Simulation summary

MgTe in F-43m
functional: PBE0@PBE
computed band gap: 3.78 eV
observed: band gap = 3.67 eV (2 K)

KBiHfTiO6 in F-43m
functional: HSE03
computed band gap: 2.25 eV

HNiO2 in C2/m
functional: LDA
computed band gap: 0.00 eV
observed: HNiO2 (phase not stated): optical gap = 1.75 eV (approximate, n-type, charged electrode material, optical absorption)

cubic perovskite cesium calcium chloride in No. 221
functional: HSEsol
computed band gap: 6.50 eV

double perovskite AgKCs2F6
functional: PBEsol
computed band gap: 0.00 eV

2H-aluminum nitride, strained +2.25% in shear between [0001] and [1-100]
functional: GW (G₀W₀@PBE)
computed band gap: 5.76 eV
observed: unstrained AlN (2H, P63mc): band gap = 6.2 eV (300 K)

In3GaSe4 in P3m1
functional: PBEsol+D3
computed band gap: 0.24 eV

monoclinic ordered Ga0.75Al0.25N in No. 8, (100) plane strained biaxially by +1%
functional: PBE
computed band gap: 2.11 eV
observed: Ga0.75Al0.25N (alloy, amorphous): optical gap = 4.1 eV (film, from transmission cutoff near 300 nm, UV-visible transmission)

3C-SiC in F-43m, -3% uniaxial strain along [110]
functional: HSE06@PBE
computed band gap: 1.97 eV
observed: unstrained SiC (3C, F-43m): band gap = 2.2 eV (bulk)

cubic CuAg3I4 in No. 215, (110) plane strained biaxially by +1.6%
functional: HSE03
computed band gap: 2.18 eV

hexagonal SnMgNa2 in No. 194, (0001) plane strained biaxially by +1.5%
functional: PBE
remark: doubtful: so small a gap may close between the k-points
computed band gap: 0.02 eV

GeSnSe4 in Imma
functional: r²SCAN
computed band gap: 0.00 eV

cinnabar mercury telluride, +2.25% (0001) biaxial strain, out-of-plane dimension fixed
functional: GW (G₀W₀@PBE)
computed band gap: 0.73 eV
observed: unstrained HgTe (F-43m): band gap = 0 eV (a semimetal, at an unstated temperature)

GeSi4C5 in Cm, at 12 GPa
functional: HSE06@PBE
computed band gap: 2.28 eV

AgScF4 in P4/mmm, at 4 GPa
functional: r2SCANh
computed band gap: 3.81 eV

K2TeCl6 in Fm-3m, at 1 GPa
functional: HSEsol
computed band gap: 2.97 eV